Calculations on nickel oxide in P4$_{2}$/mmc (-1% uniaxial strain along [100]) with rigid-ion Morse (force field) yield an E(ε) − E(0) of 0.989 meV atom⁻¹ and a uniaxial stress (tension positive) of -2.704 GPa.

Calculations on magnesium chloride in Pnnm with PET-OMAD-S (machine-learned potential) yield a lowest optical-branch frequency at the BZ center (negative for an imaginary mode) of 47.39 cm⁻¹.

With GGA-PBEsol, we obtain for HfZrSe4 in P-4m2 (at 1 GPa) (remark: without LO-TO splitting) a highest optical phonon frequency at Γ of 234 cm⁻¹.

Calculations on ordered WS$_{1.5}$Te$_{0.5}$ in P3m1 (-1.2% uniaxial strain along [1-100]) with PBE+D3(BJ) yield a volume per atom of 18.8 Å3/atom.

In the lab, TiCu (amorphous) at ambient pressure shows a density of 6.25 g/cm³. In the lab, TiCu (TiCu type (B11), P4/nmm) at ambient pressure shows a = 3.11 Å (Ti-rich side). With GGA-PBEsol, we obtain for B11 TiCu (at 4 GPa) a length of lattice vector a of 3.049 Å, a c of 5.798 Å, a mass per unit volume of 6.866 g cm⁻³, a nearest-neighbor distance averaged over all atoms of 2.544 Å, a shortest Ti–neighbor distance in the first coordination shell of 2.584 Å and a longest Ti–neighbour distance in the first coordination sphere of 3.101 Å.

With LAK, we obtain for BaAl$_{2}$SnO$_{6}$ in P4/mmm (at 1.5 GPa) a calculated energy gap of 0.00 eV.

With GGA-PBEsol, we obtain for Na$_{3}$TaNb$_{2}$O$_{9}$ in Cm a mean Na-site bond distance (CN = 12) of 2.802 Å.

Calculations on AuGaO$_{2}$ in R$\bar{3}$m with revTPSS (remark: doubtful: it includes the strain energy of another functional's geometry) yield a formation enthalpy of -1.15 eV per atom.

Experimentally, unstrained Pd (Fm-3m) has a volume of 14.71 Å³/atom (diffraction). With MACE-MPA-0 (machine-learned potential), we obtain for face-centered cubic palladium (-1% biaxial strain in the (001) plane) a volume per atom of 15.4 Å3/atom.

With PET-MAD-S 1.6 (machine-learned potential), we obtain for In3Al2GaSb3As3 in Cm a bulk modulus B of 51 GPa.

With PW91, we obtain for Lu$_{2}$FeGa$_{8}$ in P4/mmm a volume per atom of 17.6 Å3/atom.

With SevenNet-l3i5 (machine-learned potential), we obtain for CoWP in Pnma (+1% biaxial strain in the (001) plane, other dimensions held) an E(ε) − E(0) of 3.946 meV atom⁻¹ and a mean in-plane normal stress in the tension-positive convention of 5.000 GPa.

Calculations on 1T-HfSe2 in P-3m1 (+1.5% biaxial strain in the (0001) plane, other dimensions held) with r²SCAN+rVV10 yield an E(ε) − E(0) of 5.050 meV atom⁻¹ and a mean in-plane normal stress in the tension-positive convention of 2.151 GPa.

Calculations on zinc metagermanate in C2/c with GGA-PBE yield a formation enthalpy of -1.55 eV per atom.

Calculations on ordered Hg$_{0.5}$Zn$_{0.5}$Al$_{3}$ in P4/mmm (+2.4% biaxial strain in the (110) plane) with r²SCAN yield a volume per atom of 17.0 Å3/atom.

When Al0.5Ga0.5N (alloy, P63mc) is measured, the electronic permittivity is 4.4 (film, in the basal plane, infrared ellipsometry). With GGA-PBEsol, we obtain for ordered Al$_{0.5}$Ga$_{0.5}$N in P4/mmm (-0.5% uniaxial strain along [110]) a lowest optical-branch frequency at the BZ center (negative for an imaginary mode) of 220.1 cm⁻¹ and an average ε$_{∞}$ of 6.482.

With MACE-MPA-0+D3(BJ) (machine-learned potential), we obtain for In2GaAlO6 in R3 a bulk modulus B of 174 GPa.

Calculations on Ba$_{2}$ZrSnO$_{6}$ in Fm$\bar{3}$m (+2.4% shear strain between [001] and [110]) with GGA-PBEsol (remark: doubtful) yield a hole eff. mass (directional harmonic avg.) of 1.180 m0.

Calculations on MgHgCu in Imma with DFT-LDA yield a mass per unit volume of 9.353 g cm⁻³, a nearest-neighbor distance averaged over all atoms of 2.672 Å, a length of lattice vector a of 5.060 Å, a b-axis length of 5.663 Å, a c of 7.148 Å and a mean Hg-site bond distance (CN = 12) of 2.863 Å.

With GGA-PBEsol, we obtain for Hf$_2$SrBaO$_6$ in Fm$\bar{3}$m a m$_{e}$* of 0.45 m0.

With GGA-PBE, we obtain for Hf$_{2}$TiCr$_{2}$Ge$_{3}$ in Cmcm a length of lattice vector a of 3.844 Å, a b-axis length of 10.73 Å and a c of 12.94 Å.

With GGA-PBEsol, we obtain for KBiF4 in Cmmm a volume per atom of 20.4 Å3/atom.

Calculations on Sn2GeSi2 in Imm2 (+2.4% uniaxial strain along [100], other dimensions held) with r²SCAN yield a nearest-neighbor distance averaged over all atoms of 2.535 Å, a shortest Sn–neighbor distance in the first coordination shell of 2.596 Å and a longest Sn–neighbour distance in the first coordination sphere of 2.780 Å.

With optB88-vdW, we obtain for Pt4S3Se5 in P3m1 (+1.5% shear strain between [0001] and [1-100]) a calculated energy gap of 0.00 eV.